Calculated properties

Zr$_2$GeSiO$_8$ in I$\bar{4}$, neutral O-site vacancy (next to 1 Ge), 24-atom supercell, elemental reference states; SevenNet-l3i5+D3(BJ) (machine-learned potential); defect formation energy: 3.88 eV
(1 0 0)-oriented rutile tin dioxide surface in P4$_2$/mnm, 9.6 Å thick layer; PBE+D3(BJ); ionization potential: 8.00 eV [lab value: SnO2 (rutile, P42/mnm): ionisation energy 8.5 eV]
SnGe$_2$SeTe$_2$ in P3m1; DFT (PBEsol); lattice constant a: 4.170 Å; lattice constant c: 10.55 Å
FeCoB$_2$ in Pmc2$_1$; DFT (PBEsol); density of states within about 0.2 eV of the Fermi level: 0.570 states/eV per atom; spin polarisation near the Fermi level: -65.57 %; largest spin moment on one atom: 0.999 μB
Sr$_2$PtAgAs$_2$ in P$\bar{6}$m2; DFT (PBEsol); volume: 23.7 Å³ per atom
(10$\bar{1}$0)-oriented SiGe$_5$C$_6$ surface in P31m, 14.3 Å thick layer; DFT (PBEsol); calculated smallest direct gap: 0.794 eV
Cd$_2$Al$_3$CrS$_8$ in R$\bar{3}$m, neutral S-site vacancy (next to 3 Al and 1 Cd), supercell size: 28 atoms; DFT (r2SCAN); mean outward shift of the defect site's first shell of neighbours: -0.216 Å; largest shift of a host atom: 1.058 Å
(11$\bar{2}$0)-oriented sodium bismuth fluoride surface in R$\bar{3}$m, 8.2 Å thick layer; PBE0@PBE; ionization potential: 8.23 eV
(1 0 0)-oriented Cu$_3$Al$_4$ surface in C2/m, 13.1 Å thick layer; DFT (PBE); work function: 4.29 eV
(11$\bar{2}$0)-oriented MgSnAs$_2$ surface in R3m, 4.3 Å thick layer; DFT (PBE); surface energy: 0.39 J/m²
silver(II) oxide in P4$_2$/mmc; DFT (PBEsol) (remark: doubtful); energy of formation: -0.16 eV per atom [lab value: Ag2O2 (P21/c): formation enthalpy -5.8 kcal/mol (298 K)]
HfZrS$_4$ in C2/m, 2D sheet, 2-layer slab; HSE06@PBE; ionization potential: 6.88 eV
NdRh2Si2(100) surface in I4/mmm, 4.0 Å film; DFT (PBEsol); work function: 4.18 eV
(0 0 1)-oriented γ-nickel surface, 3.5 Å thick layer; DFT-LDA; net moment: 0.72 μB per atom
HfTiS$_2$Se$_2$ in Pm; PBE+D3(BJ); lattice constant a: 5.841 Å; lattice constant b: 3.550 Å; lattice constant c: 6.150 Å
Ca$_2$NiH$_4$ in Cmmm, Li replacing Ca, 1 of 8 replaced; DFT (r2SCAN) (remark: doubtful: it includes the strain energy of another functional's geometry); substitution energy: 0.79 eV
anatase TiO2 in I41/amd, (110) surface, 4.0 Å film; PBEsol+U; calculated band gap: 2.20 eV [lab value: bulk TiO2 (anatase, I41/amd): band gap 3.2 eV]
(1 1 0)-oriented Hf$_2$ZrTi$_2$N$_5$ surface in I4/mmm, 6.6 Å thick layer; DFT (PBEsol); density of states within about 0.2 eV of the Fermi level: 0.388 states/eV per atom
TlBiSeTe in R3m, (11-20) surface, 6.5 Å film; HSEsol (remark: doubtful: the step to a band edge, which was taken from another method's bands, may not hold here); ionization potential: 4.57 eV
Cu$_2$FeSSe$_2$ in P3m1, neutral Cu-site vacancy (next to 3 S), supercell size: 36 atoms; DFT (PBEsol); mean outward shift of the defect site's first shell of neighbours: -0.045 Å; largest shift of a host atom: 0.176 Å
Ge$_7$Si in P3m1, neutral Ge-site vacancy (site 2 of 7), supercell of 32 atoms, under silicon-rich conditions; MACE-MPA-0 (machine-learned potential); defect formation energy: 1.83 eV
inverse spinel Cd2SnO4 in Imma, F substituting for O (next to 3 Cd and 1 Sn), 1 in 16; DFT (PBE); lattice constant a: 6.577 Å; lattice constant b: 6.552 Å; lattice constant c: 9.605 Å; mean distance from the doped site to its 4 nearest neighbours: 2.376 Å; change in volume per atom: 1.621 %
3C-silicon carbide in F$\bar{4}$3m; DFT (PBEsol); longitudinal speed of sound in a polycrystal: 12.13 km/s; transverse speed of sound in a polycrystal: 7.692 km/s; elastic Debye temperature: 1154 K [lab value: longitudinal speed of sound 11.2 km/s (cubic), Debye temperature 1200 K (3C); SiC (phase not stated): transverse speed of sound 7.74 km/s (ceramic, SiC-B grade, density 3.23 g/cm3)]
(11$\bar{2}$0)-oriented KScO$_2$ surface in R$\bar{3}$m, 4.8 Å thick layer; DFT-LDA; mean distance to the nearest neighbour: 2.172 Å; distance between the film's outermost nuclei: 3.710 Å; shortest distance between two atoms: 1.961 Å